DFT-PBEsol predicts that the (11-20) surface of MgGeN2 [R3m] (6.4 Å film) has a computed bandgap of 1.01 eV. Experimentally, MgGeN2 (Pna21) has a band gap of 4.28 eV (film, optical transmittance). DFT-PBE gives a (11-20)-oriented surface of ordered Cd₀.₄Hg₀.₄Zn₀.₂Te [R3m] (6.9 Å film) an electron affinity χ of 4.04 eV. PW91 predicts that InBi intermetallic [P4/nmm] has a ⟨vF⟩ of 6.519 10⁵ m/s. DFT (LDA) gives WMo2S6 [Cm] (remark: doubtful: it includes the strain energy of another functional's geometry) a formation energy from the elements of -1.08 eV atom⁻¹. optB88-vdW predicts that Sc4AlInN6 [Pmmn] has a computed bandgap of 0.98 eV. DFT-PBE gives a (100)-oriented surface of titanium tungsten oxide TiWO₅ [Pmn2₁] (9.5 Å film) an electron affinity χ of 5.34 eV. hybrid DFT (HSE06) predicts that a nanosheet of ordered GaTe₀.₂₅Se₀.₂₅S₀.₅ (remark: doubtful) has an electron affinity χ of 3.76 eV. PET-OMat-S+D3(BJ) (machine-learned potential) predicts that a (010)-oriented surface of sinoite (Si₂N₂O) (8.3 Å film) has a γ_surf of 2.33 J/m2. AM05 gives Cu substituting for Pt in C15 CaPt2 [Fd-3m] (1 in 16) an electronic DOS in a window of about ±0.4 eV centered on the Fermi energy of 0.578 states/eV per atom. DFT-PBEsol predicts that a neutral Li vacancy in lithium barium tantalum oxide Li₂BaTa₂O₇ [I4/mmm] (24-atom cell) has a mean outward displacement of first-shell atoms from the defect site of 0.105 Å and a greatest distance moved by any host atom of 0.107 Å. DFT-PBEsol predicts that the calcium mercury antimonide CaHgSb [P-62m] has an electronic DOS in a window of about ±0.2 eV centered on the Fermi energy of 0.346 states/eV per atom. SevenNet-0 (machine-learned potential) gives ScSi₂TaO₈ [I-4m2] an arithmetic mean of the Voigt and Reuss shear moduli of 93.90 GPa, an isotropic Young's modulus in the Voigt–Reuss–Hill (VRH) scheme of 245.7 GPa, an elastic stiffness constant C11 of 378.2 GPa, an elastic stiffness constant C12 of 84.31 GPa, an elastic stiffness constant C13 of 145.1 GPa and an elastic stiffness constant C33 of 434.2 GPa.